Calculated properties

[HSE06 hybrid DFT] Zr₄HgC₂Bi (P6̄m2, hexagonal) (remark: doubtful: it includes the strain energy of another functional's geometry): energy of formation = -0.77 eV per atom
[DFT-LDA] Mn₂TiSe₆ (P3̄m1, trigonal), pressure: 4 GPa: net moment = 0.61 μB per atom
[rVV10] gamma-PdCl₂: bulk modulus = 27 GPa
[optB88-vdW] NbMn2Te6 (C2/m): density of states within about 0.2 eV of the Fermi level = 0.502 states/eV per atom, spin polarisation near the Fermi level = -37.35 %, largest spin moment on one atom = 2.565 μB
[GGA-PBEsol] CdPb₂S₂Se (C2, monoclinic): volume = 24.5 Å³ per atom
[HSE06 hybrid DFT] Au₂PtSc₃ (P4/mmm, tetragonal): elastic constant C44 = 54.59 GPa, Poisson's ratio (Hill average) = 0.304, longitudinal speed of sound in a polycrystal = 4.308 km/s, transverse speed of sound in a polycrystal = 2.284 km/s, elastic Debye temperature = 285.3 K
[HSE06 hybrid DFT] Hf4Fe4Cu2Rh2AlIn3 (Fmm2) (remark: not the ground state): density of states within about 0.4 eV of the Fermi level = 0.268 states/eV per atom, spin polarisation near the Fermi level = 18.89 %, largest spin moment on one atom = 2.850 μB
[GGA-PBEsol] AlIn₂SbAs₂ (Imm2, orthorhombic): density = 5.141 g/cm³, mean distance to the nearest neighbour = 2.600 Å, lattice constant a = 4.304 Å, lattice constant b = 4.335 Å, lattice constant c = 18.29 Å, mean distance from the Sb site to its 4 nearest neighbours = 2.713 Å
[r2SCAN+D3(BJ)] C₅FeO₅ (C2/c, monoclinic): volume = 15.0 Å³ per atom [expt.: volume 16.01 Å³/atom (diffraction)]
[PET-OMat-S+D3(BJ) (machine-learned potential)] C₆H₃Cl₂NO₂ (P2₁/m, monoclinic), pressure: 4 GPa: lowest optical phonon at the zone centre (negative if imaginary) = 44.06 cm⁻¹
[GGA-PBEsol] K3In2Br5 (I4/mmm), -3.6% biaxial strain in the (100) plane: volume = 33.4 Å³ per atom
[HSE06@PBE] Ba2SrHf3O9 (P4/mmm), at 6 GPa: theoretical band gap = 5.46 eV
[HSE06+D3(BJ)] C₂₈H₂₄N₂O₄S₄ (P1̄, triclinic), pressure: 1 GPa (remark: doubtful: the cell isn't fully relaxed): theoretical band gap = 1.74 eV
[r2SCAN+D3(BJ)] MoHfTi₂C₄ (C2/m, monoclinic): energy of formation = -0.83 eV per atom
[HSE06 hybrid DFT] Ag2HgSiS3Te (Cm), -2% biaxial strain in the (010) plane: theoretical smallest direct gap = 1.437 eV, energy relative to the unstrained cell = 5.588 meV/atom, mean in-plane stress, positive in tension = -1.747 GPa
[HSE06 hybrid DFT] Ti4AlC2O (P-6m2) (remark: without LO-TO splitting): top optical phonon = 698 cm⁻¹
[r2SCAN meta-GGA] Sc3InAl2N6 (Amm2): theoretical band gap = 1.10 eV
[r2SCAN meta-GGA] HfZrIr2Co2In2 (P-4m2), -2.4% biaxial strain in the (001) plane: volume = 16.1 Å³ per atom
[HISS] Bi₄Ag₂Ba₃ (C2/m, monoclinic), at the lattice parameters of Ba₃Ag₂Sb₄: theoretical band gap = 0.00 eV
[r2SCAN meta-GGA] GaY (Cmcm, orthorhombic): lattice constant a = 4.338 Å, lattice constant b = 10.84 Å, lattice constant c = 4.066 Å, density = 5.509 g/cm³, mean distance to the nearest neighbour = 2.827 Å, shortest distance from Ga to its first shell of neighbours = 2.601 Å [expt.: a = 4.302, b = 10.86, c = 4.073 Å (on the paper's own axes)]
[rVV10] C₅H₇Cl₂N₅ (Pnma, orthorhombic): mean electron mass = 2.24 electron masses
[r2SCAN meta-GGA] CdPb₃S₃Se (R3m, rhombohedral): volume = 25.6 Å³ per atom
[HSE06 hybrid DFT] Zn₂Cu₄SiGeS₈ (C2, monoclinic), +1% [010] uniaxial strain: theoretical smallest direct gap = 2.325 eV
[r2SCAN meta-GGA] CrFrS₂ (R3̄m, rhombohedral), ↑↑ spin arrangement: largest spin moment on one atom = 2.908 μB